Computed values

crystal, symmetry, case, theory, remark, average volume per atom [Å^3/atom], measured
In3Cu3SiSe8, "P-4, #81", -, r2SCAN meta-GGA, -, 24.7, -
L12 Au3Pd, "Pm-3m, #221", -, PET-OMat-S (machine-learned potential), -, 17.2, -
SnCa2GeAs4, "I-4, #82", -, TM, doubtful: it relaxed to a cell whose proportions differ from the given one's by over 8%, 26.1, -
Ag2RuSc3, "P4/mmm, #123", -, rev-vdW-DF2, -, 18.5, -
ZrZn2O4, "Imma, #74", -, DFT (PBEsol), -, 11.7, -
In3AlCu2Y6, "I4mm, #107", -, r2SCAN+SOC, -, 24.1, -
SiC, "P-6m2, #187", -, r2SCAN meta-GGA, -, 9.0, SiC (R3m): volume = 10.36 Å³/atom (diffraction)
orthorhombic NiGe, -, -, HSE06 hybrid DFT, -, 13.2, volume = 13.40 Å³/atom (diffraction)
In4P3Sb, "Amm2, #38", -, r2SCAN+D3(BJ)-ATM, -, 27.7, -
V2AuCuO6, "R3, #146", -, DFT (PBEsol), doubtful: it relaxed to a cell whose proportions differ from the given one's by over 8%, 10.8, -
Ac2O3, P-3m1, at 16 GPa, r2SCAN meta-GGA, -, 16.2, Ac2O3 (P-3m1) at ambient pressure: volume = 18.16 Å³/atom (diffraction)
Zn4Pt3Pd, "P4/mmm, #123", -, r2SCAN meta-GGA, -, 14.1, -
MgCdZn2, I4/mmm, -, SCAN, -, 17.2, -
β1-AlCu3, -, -, HSE06 hybrid DFT, -, 12.5, -
wurtzite GaN, P63mc, -1.2% uniaxial strain along [1-100], Stillinger-Weber (force field), -, 11.4, unstrained GaN (P63mc): volume = 11.52 Å³/atom (diffraction)
BaS2, "Immm, #71", -, DFT (PBEsol), -, 29.2, BaS2 (C2/c): volume = 29.04 Å³/atom (diffraction)
Y3Si2, "R-3m, #166", -, r2SCAN+D3(BJ), -, 29.4, -
BeTe, "F-43m, #216", under biaxial strain of +1.5% in the (111) plane, TM, -, 22.5, -
IrCu3Al8, "P422, #89", -, OFR2, -, 14.7, -
Pt2Mg2Sr2Si3Ge, "C2, #5", -, PET-MAD-S 1.6 (machine-learned potential), -, 19.7, -
Bi3SbTe4S2, Pm, -, DFT-LDA, -, 29.5, -
La2Mg3Ba, "P4/mmm, #123", uniaxial strain ∥ [110]: -4.5%, r2SCAN meta-GGA, -, 33.8, -
D019 SnMn3, -, -, DFT-LDA, -, 12.8, volume = 15.77 Å³/atom (diffraction)
antifluorite Li2Te, Fm-3m, -1.5% biaxial strain in the (001) plane, PBEsol+D3(BJ), -, 20.8, unstrained Li2Te (Fm-3m): volume = 22.93 Å³/atom (diffraction)